DFT results

Crystal; Symmetry; System; Theory; Remark; Calculated bandgap [eV]; experiment
Li3Ag; Fm-3m; -; vdW-DF2; -; 0.00; -
Ga2Al4SbAs5; P3m1; -; rev-vdW-DF2; -; 0.00; -
HfWO5; Pm; +0.75% biaxial strain parallel to (100); DFT-PBEsol; -; 0.30; -
TiWC2; R-3m; -; DFT-PBEsol; -; 0.00; -
Rb2PbO3; Cmcm; on the lattice of Cs2PbO3; HSE06@PBE; -; 2.56; -
BaMgTe2O7; Ama2; +3% uniaxial strain along [100]; HSE06@PBE; -; 3.68; -
cubic LaAlO3; -; +3% biaxial strain parallel to (111); hybrid DFT (HSE06); -; 4.62; unstrained LaAlO3 (perovskite): band gap 5.6 eV (d-state bandgap)
Ba2YInSe5; Cmc21; +0.5% biaxial strain in the (001) plane; DFT (LDA); -; 1.05; unstrained Ba2YInSe5 (Cmc21): band gap 2.31 eV (powder, diffuse reflectance)
FeSiO3; C2/c; ISPIN = 1; revTPSS; -; 0.00; -
ScAl2N3; P3m1; -; GW (G0W0 from PBEsol); -; 4.17; -
Ge2Si; P3m1; +4.5% biaxial strain parallel to (0001), zero out-of-plane strain; GFN1-xTB (tight binding); -; 0.16; -
SnHgSTe; R3m; -; SCAN; doubtful: the gap is so narrow that the bands may be crossed or inverted; 0.08; -
Zr2As2S; P63/mmc; -; DFT (r2SCAN); -; 0.00; -
Sr2PdO3; Immm; +0.75% biaxial strain parallel to (100); DFT (r2SCAN); -; 0.50; -
LaTaO4; Pmn21; -; PBE0@PBE; -; 6.38; -
hexagonal Rb3Sb; -; +1.2% biaxial strain parallel to (0001); PBE0@PBE; -; 1.26; unstrained Rb3Sb (β, cubic): band gap 1.0 eV